1. Cu7InO4 (C2/m, no. 12), (001)-plane biaxial strain: +2.25%, cell clamped out of plane: MACE-MPA-0 (machine-learned potential) energy relative to the unstrained cell 5.848 meV/atom, mean in-plane stress, positive in tension 2.707 GPa
2. BiCuTeSe (Pmc21, no. 26), under biaxial strain of +3% in the (100) plane: DFT (PBE) lattice constant a 4.181 Å, lattice constant b 4.501 Å, lattice constant c 13.01 Å, density 6.499 g/cm³, mean distance to the nearest neighbour 2.552 Å, shortest distance from Bi to its first shell of neighbours 2.716 Å
3. Cu5Ni4Co (P-6m2, no. 187): DFT (PBEsol) (remark: doubtful) density of states within about 0.2 eV of the Fermi level 1.146 states/eV per atom
4. Ta2VMn (P2/m), -2% biaxial strain in the (001) plane: DFT-LDA volume 14.1 Å³ per atom
5. tetragonal PbTiO3 (P4mm), +2% biaxial strain in the (001) plane: DFT (PBE) volume 13.9 Å³ per atom [experimental value: unstrained PbTiO3 (P4mm): volume 12.66 Å³/atom (90 K, diffraction)]
6. MoSSe, ultrathin sheet, isotropic in-plane strain of -1%: HSE06 hybrid DFT computed band gap 2.17 eV
7. MnRuCo2Pt2Ni2 (P4/mmm), -2.4% biaxial strain in the (001) plane: DFT (PBE) lattice constant a 3.689 Å, lattice constant c 14.85 Å, density 12.85 g/cm³, mean distance to the nearest neighbour 2.532 Å, shortest distance from Ru to its first shell of neighbours 2.467 Å, longest distance from Ru to its first shell of neighbours 2.761 Å
8. cubic MnK2F6, keeping the Rb2MnF6 lattice: r2SCAN meta-GGA net moment 0.33 μB per atom